Experimentally, YTaO4 (C2/c) has a band gap of 5.0 eV (transmittance). HSE06@PBE predicts that yttrium orthotantalate (YTaO4) (P21/c, No. 14) has a computed lowest direct bandgap of 5.747 eV.
GW (G0W0 from PBE) predicts that B2PN (P-4m2, No. 115) (-1.6% (001) biaxial strain) has a computed lowest direct bandgap of 1.235 eV.
optB88-vdW predicts that AuSbF4 (Cmmm, No. 65) has a computed lowest direct bandgap of 0.467 eV.
HSE06@PBE predicts that SnZrO3 (P4mm) has a computed lowest direct bandgap of 3.021 eV.
When unstrained Mo0.5W0.5S2 (alloy, 2H, P63/mmc) is measured, the smallest direct gap is 1.94 eV (80 K, reflectance spectroscopy). B3PW91 gives WMoS4 (P-6m2, No. 187) (-1.5% (0001) biaxial strain) a computed lowest direct bandgap of 2.810 eV.
DFT-PBEsol gives Cd4HfSnO8 (P2/m) a computed lowest direct bandgap of 0.832 eV.
DFT-HSE06 predicts that Li2TaNbO6 (Amm2, No. 38) has a computed lowest direct bandgap of 4.912 eV.
HSE06@PBE gives Ba6GeN2Te (P-6m2, No. 187) (+1% (0001) biaxial strain) a computed lowest direct bandgap of 0.760 eV.